Simulation summary

We ran DFT-LDA on ordered In0.5Al1.5O3 in R3 (remark: doubtful: it includes the strain energy of another functional's geometry) and found that its formation energy per atom is -3.05 eV/atom. When Bi_Si (next to 4 Pd, 2 Pt and 2 Si) in PdPtSi2 in Pmc2_1 (1 in 16) is calculated with rev-vdW-DF2, the density of states N(E) averaged over approximately E_F ± 0.4 eV is 0.276 states/eV per atom. We ran optB88-vdW on neutral Va_Zr in Mo2Zr in I4_1/amd (under -0.8% of biaxial strain in the (001) plane, 24-atom cell) and found that its density of states N(E) averaged over approximately E_F ± 0.4 eV is 0.865 states/eV per atom. We ran HSE06@PBE on the (11-20) facet of CuPt-ordered In0.5Ga0.5P (8.0 Å film) and found that its ionisation energy is 5.70 eV. When the (010) surface of In2GaAlAs4 in Cm (4.2 Å film) is calculated with DFT (PBEsol), the surface energy γ is 0.52 J/m2. We ran HSE06 hybrid DFT on neutral Hf_Ti in ordered Hf0.25Zr0.25Ti0.5O2 in C222 (36-atom cell) and found that its calculated max. energy gap near E_F is 4.202 eV and its calculated energy separation between the highest filled and lowest empty states is 4.202 eV. When a sheet of ScCl3 in R-3 (2 layers) is calculated with vdW-DF-C09, the EA is 4.22 eV. We ran MACE-MPA-0 (machine-learned potential) on NaLi3Nb4N8 in R-3m (remark: doubtful: the cell and its end members may not have kept one structure) and found that its mixing enthalpy with respect to R-3m NaNbN2 and R-3m LiNbN2 is 17.45 meV atom⁻¹. We ran r2SCAN meta-GGA on the (11-20) facet of Al4CuPt in R-3m (8.2 Å film) and found that its surface energy γ is 1.48 J/m2. We ran PBE+D3(BJ) on a sheet of alpha-SnO in P4/nmm (3 layers) and found that its cleavage energy E_cl is 0.58 J/m2. We ran r2SCAN meta-GGA on neutral Va_Ir in L12 Ir3Ta in Pm-3m (32-atom cell) and found that its average outward movement of the atoms coordinating the defect site is -0.025 angstrom and its largest displacement of a host atom is 0.069 angstrom. When Ga3AlAs3Sb in Cm is calculated with PET-OMAD-S (machine-learned potential), the volume per atom is 24.2 Å³ per atom. We ran vdW-DF2 on neutral Va_Hf in a sheet of PtZrHfS6 (36-atom cell) and found that its EA is 6.47 eV. We ran DFT (PBE) on neutral Va_Si (site 1 of 6) in Sn2Si6C7Ge in P3m1 (48-atom cell) and found that its density of states N(E) averaged over approximately E_F ± 0.4 eV is 0.186 states/eV per atom. We ran HSE06@PBE on Pb2SeTe in P-1 and found that its calculated electronic band gap is 0.90 eV. When PbSe0.5Te0.5 (alloy, Fm-3m) is measured, the band gap is 0.3 eV (300 K, optical gap). We ran DFT (PBEsol) on Ga substituting for Zn in ZnIn2Se4 in I-4 (under +0.75% of biaxial strain in the (001) plane, 1 in 5) and found that its calculated max. energy gap near E_F is 0.860 eV and its calculated energy separation between the highest filled and lowest empty states is 0.000 eV. In the lab, undoped ZnIn2Se4 (thiogallate, I-4) shows a band gap of 1.74 eV (300 K, indirect, optical). We ran r2SCAN meta-GGA on WZrN2 in P-6 and found that its density of states N(E) averaged over approximately E_F ± 0.4 eV is 0.151 states/eV per atom. We ran r2SCAN meta-GGA on the (1 1 0) facet of B2 CoTi in Pm-3m (10.5 Å film) (remark: doubtful) and found that its magnetic moment is 0.23 μB/atom. When the (0 1 0) facet of W2Nb in Cmmm (4.5 Å film) is calculated with RPBE, the density of states N(E) averaged over approximately E_F ± 0.2 eV is 1.088 states/eV per atom. When Bi2O2Te in I4/mmm is calculated with PBE+D4 (remark: doubtful: it includes the strain energy of another functional's geometry), the formation energy per atom is -1.02 eV/atom. When the (0 1 0) facet of NbYO4 in P2/c (10.8 Å film) is calculated with r2SCAN meta-GGA, the calculated min. direct gap is 3.693 eV. In the lab, bulk NbYO4 (C2/c) shows a band gap of 4.1 eV (powder, absorption edge and luminescence excitation). We ran Stillinger-Weber (force field) on Cd6SeS5 in Cm and found that its volume per atom is 25.3 Å³ per atom. We ran r2SCAN meta-GGA on the (0001) facet of Mg2CaSb2 in P-3m1 (22.4 Å film) and found that its calculated electronic band gap is 1.42 eV. We ran r2SCAN meta-GGA on the (11-20) facet of ScLa3Ge3 in P-6m2 (7.0 Å film) and found that its surface energy γ is 1.11 J/m2.